SrMg2Rh (No. 63), Li_{Mg}, on 1 of 16 sublattice sites / PBEsol / DOS near E_F (about ±0.4 eV) 0.502 states/eV per atom
ordered MgS0.25Te0.75 (No. 31), Se_{S}, on 1 of 4 sublattice sites / r²SCAN / lattice constant a 8.895 Å / lattice parameter b 7.700 Å / length of lattice vector c 7.221 Å / ⟨d_NN⟩ (dopant site, 4-fold coordination) 2.580 Å / change in average atomic volume 0.908 %
CsAgO (No. 139), Pb_{Ag}, on 1 of 12 sublattice sites / r²SCAN / total magnetic moment per cell 1 Bohr magnetons / highest spin moment of any atom 0.075 Bohr magnetons
Mg4Zn4S5Te3 (No. 156), Bi_{Te} (site 3 of 3), on 1 of 9 sublattice sites / r²SCAN / lattice constant a 4.084 Å / length of lattice vector c 27.27 Å / ⟨d_NN⟩ (dopant site, 4-fold coordination) 2.717 Å / change in average atomic volume 0.018 %
Cs2InCrBr6 (No. 225), neutral Va_{Br}, simulation box of 30 atoms / LDA (remark: not the ground state) / total magnetic moment per cell 10 Bohr magnetons / highest spin moment of any atom 4.040 Bohr magnetons
YNi4Sb2 (No. 136), neutral Sb_{Y}, simulation box of 28 atoms / r²SCAN / DOS near E_F (about ±0.4 eV) 0.760 states/eV per atom
Ti3AuN (No. 63), P_{N}, on 1 of 6 sublattice sites / PBEsol / DOS near E_F (about ±0.4 eV) 0.769 states/eV per atom
Heusler TiCo2Al (Fm-3m), (110) surface, 6.1 Å film / SevenNet-l3i5 (machine-learned potential) / specific surface energy 1.86 J/m^2
Ta3Ag2, (110) thin film, thickness: approx. 7 Å / PBEsol / lattice constant a 4.727 Å / lattice parameter b 15.37 Å / mean nearest-neighbour (NN) spacing 2.745 Å / distance between the outermost atomic planes 4.797 Å
Ag8Al (I4/mmm), (100) surface, 12.8 Å film / r²SCAN / mean nearest-neighbour (NN) spacing 2.815 Å / separation of the film's two opposite outermost atomic planes 11.33 Å / minimum distance between any two atoms 2.779 Å
Mg14MnGa (P-6m2) / r2SCAN+rVV10 / DOS near E_F (about ±0.4 eV) 0.386 states/eV per atom / spin polarisation of the electronic states near the Fermi level -17.86 % / highest spin moment of any atom 4.377 Bohr magnetons
ordered HfSe1.5Te0.5 (No. 156), As_{Te} (site 1 of 2), on 1 of 8 sublattice sites / HSE06+D3(BJ) (remark: doubtful: it includes the strain energy of another functional's geometry) / energy of substitution 1.18 eV
YbAu2 (No. 139) / r²SCAN (remark: doubtful) / length of lattice vector c 9.061 Å / mean nearest-neighbour (NN) spacing 3.011 Å / minimum distance between any two atoms 3.004 Å [experimental value: a = 3.633, c = 8.883 Å (diffraction)]
Ba3Pd2Ge4, (110) thin film, ≈8-Å-thick layer with the outermost Pd substituted by Pt, indices in the ordered crystal's lattice basis / HSE06 / calculated band-gap energy 0.00 eV
Sr2IrPdO6 (No. 2), neutral Li_{i}, relative to the pure elements, supercell of 30 atoms / OFR2 (remark: doubtful: it includes the strain energy of another functional's geometry) / energy of formation -1.81 eV
LiCdPSe4 (I-4), (100) surface, 15.4 Å film / rVV10 (remark: doubtful: it includes the strain energy of another functional's geometry) / specific surface energy 0.37 J/m^2
SrYCuSe3 (No. 63) / DD-RSH-CAM / calculated largest gap near E_F 2.356 eV / calculated energy gap between occupied and unoccupied states 2.356 eV
Cs2FeF4 (No. 139) / r²SCAN (remark: doubtful) / CBM effective mass 6.56 m₀
NbW3CoNi3Ge4 (Pm) / r²SCAN / density 11.96 g/cm3 / mean nearest-neighbour (NN) spacing 2.423 Å / lattice constant a 6.234 Å / lattice parameter b 3.624 Å / length of lattice vector c 7.189 Å / interaxial angle β in the conventional cell 90.80 °
Fe6Co5Ni (No. 164), (10-10)-oriented surface, 6.9 Å thick film / PBEsol / specific surface energy 2.80 J/m^2
Rb2SrZn2Se3S (Cm) / LDA / CBM effective mass 0.21 m₀
Sr2SnO4 (P42/ncm), V substituting for Sn, 1 in 4 / TM (remark: doubtful: it includes the strain energy of another functional's geometry) / energy of substitution -1.97 eV
Mn2Fe2NiPd2 (I4mm) / r2SCAN-L / DOS near E_F (about ±0.4 eV) 0.915 states/eV per atom / spin polarisation of the electronic states near the Fermi level 6.73 % / highest spin moment of any atom 3.271 Bohr magnetons
CoTi2S4 (No. 12), (010)-oriented surface, 5.0 Å thick film / PBEsol / mean nearest-neighbour (NN) spacing 2.254 Å / separation of the film's two opposite outermost atomic planes 4.013 Å / minimum distance between any two atoms 2.173 Å
hafnium triselenide (No. 11), Na_{Hf}, doped with 12.5% sodium / HSE06+D3(BJ) / calculated largest gap near E_F 0.423 eV / calculated energy gap between occupied and unoccupied states 0.000 eV [experimental value: undoped HfSe3 (P21/m): band gap = 1.02 eV]
Nb2S (No. 12) / PBEsol / DOS near E_F (about ±0.4 eV) 0.591 states/eV per atom
HfNb3Pt4Ge4 (No. 6) / MACE-MPA-0 (machine-learned potential) / shear modulus (VRH average) 72.19 GPa / VRH Young's modulus 194.4 GPa / highest Γ-point phonon frequency of the simulation cell 232.7 cm^-1 / E_mix (ref. HfPtGe and NbPtGe, both Pnma) -1.952 meV/atom / Poisson's ratio ν_H in the Hill approximation 0.347 / speed of sound (longitudinal, polycrystalline) 4.860 km/s
LuCuZnAs2 (No. 156), (11-20)-oriented surface, 4.0 Å thick film / PBEsol / calculated minimum direct band gap 1.251 eV
CuHf2Bi3 (No. 115), Sb_{Bi} (8-fold site), on 1 of 12 sublattice sites / r2SCAN+D3(BJ)+SOC / DOS near E_F (about ±0.4 eV) 0.507 states/eV per atom
Ba3SrPd2Au (No. 160) / PET-OMAD-S (machine-learned potential) / formation energy -0.44 eV per atom
WTaAs3 (No. 12), (001)-oriented surface, 8.0 Å thick film / PBEsol / specific surface energy 1.38 J/m^2
Sc2ZnN (No. 63), (001)-oriented surface, 4.4 Å thick film / HISS / calculated band-gap energy 0.00 eV